- Zn7PdTa16O48 in Cmmm: r2SCANh ΔHf -2.8 eV/atom
- Ra2Ba2CuAsS3 in P63/mmc: DFT (r2SCAN) elastic shear modulus 26 GPa, E-modulus 66 GPa
- RuIrSiP in P21/c, (100) surface: DFT (r2SCAN) (remark: on (100), O next to Ir and Ru, H to P) r²SCAN co-adsorption energy of adjacent H2O fragments 0.11 eV
- W2ScCuO8 in C2/c, #15, (22-1) surface: DFT (r2SCAN) surface energy per unit area 0.8 J/m²
- BGO (bismuth germanate): r2SCAN+rVV10 ⟨γ⟩_Wulff 0.94 J/m², ECS flatness 1, elongation of the Wulff shape 1, Wadell sphericity of the Wulff polyhedron 0.91, formation energy at a particle size of 5 nm -1.535 eV/atom
- Fe2O3 (ferric oxide) in Pnnm, #58: hybrid DFT (HSE06) energy relative to competing phases 79 meV per atom
- Y2(CN2)3 (yttrium carbodiimide) in R-3c, #167: hybrid DFT (HSE06) ΔHf -0.8 eV/atom
- KBa7Sc4Nb4O24 in P-43m, (310) surface: DFT (r2SCAN) surface energy per unit area 1.3 J/m²
- Y3Ni13Ru2 in Cmmm, (130) surface: DFT (r2SCAN) surface energy per unit area 2.2 J/m²
- LiGe10MoTe8Se4 in P3m1, #156: r2SCAN+rVV10 K0 35 GPa
- NiAs-type barium oxide in P6_3/mmc, #194: DFT (r2SCAN) density ρ 6.02 g/cm^3, energy relative to competing phases 120 meV per atom, cohesive energy per atom 5.08 eV/atom [observed: BaO (Fm-3m): cohesive energy = 235 kcal/mol (six-coordinate structure); BaO (cubic, Fm-3m): density = 5.992 g/cm³ (single crystal, 298 K)]
- aragonite-type lanthanum borate: DFT (r2SCAN) ΔHf -3.3 eV/atom
- CrICl in Pmmn, #59: r2SCAN+rVV10 elastic shear modulus 10 GPa, E-modulus 24 GPa
- GeMoO4 in P2_12_12, #18: r2SCAN+U density ρ 6.26 g/cm^3
- Sc2TeS2 in Fddd, #70: DFT (r2SCAN) net spin moment 0.0 μB/atom
- NiTa in Cmcm, #63: DFT (r2SCAN) majority-minus-minority spin polarisation of the current 0.00 %, lowest Drude plasma frequency in any crystal direction 2.82 eV, maximum plasma frequency over all directions 4.02 eV, ρλ figure of merit 12.3 10⁻¹⁶ Ω m², ρ0λ along the optimal transport axis 10.1 10⁻¹⁶ Ω m², highest ρλ among the transport axes 19.0 10⁻¹⁶ Ω m²
- Pr3KC2Te3 in C222_1, #20: r2SCAN+rVV10 K0 30 GPa
- AlBeHgCuTe4 in I-4, #82: DFT (r2SCAN) net spin moment 0.0 μB/atom
- Al2GaBO6 in Pnma, #62, Au interstitial: r2SCAN, against HSE06's band edges donor CTL below the CB minimum 1.69 eV, acceptor transition level relative to the valence band maximum 4.63 eV, depth of the defect's deepest level from the nearer band edge 1.69 eV
- Mg7PbAg16Ge8Se32 in P-4, #81, (101) surface: DFT (r2SCAN) surface energy per unit area 0.4 J/m²
- CuZrSi in Pnma, #62, (013) surface: DFT (r2SCAN) surface energy per unit area 2.0 J/m²
- beta-sodium metavanadate in Pnma, #62: DFT (r2SCAN) cell volume per atom 14 Å³/atom [observed: volume = 13.85 Å³/atom (diffraction)]
- WAs2 (tungsten diarsenide) in C2/m, #12, (20-1) surface: DFT (r2SCAN) surface energy per unit area 0.6 J/m²
- Au3LaO6 in C2/c, #15: DFT (r2SCAN) elastic shear modulus 34 GPa, E-modulus 89 GPa